{"formula": "Y2NiSiO6", "sg": "R-3", "xc": "PBEsol+U", "max. atomic spin moment ms [μ_B]": 1.731}
{"formula": "In5P3S3", "sg": "Pmm2", "xc": "PBEsol", "calculated band gap [eV]": 0.67}
{"formula": "ordered In0.5Ga0.5N", "sg": "Pmc21", "xc": "HSE06", "calculated direct band gap [eV]": 1.613, "experiment": "In0.5Ga0.5N (alloy, wurtzite, P63mc): band gap 1.75 eV (film, 295 K, optical absorption)"}
{"formula": "ordered BiBr2I0.5Cl0.5", "sg": "Cm", "xc": "r2SCAN+rVV10", "calculated band gap [eV]": 2.99}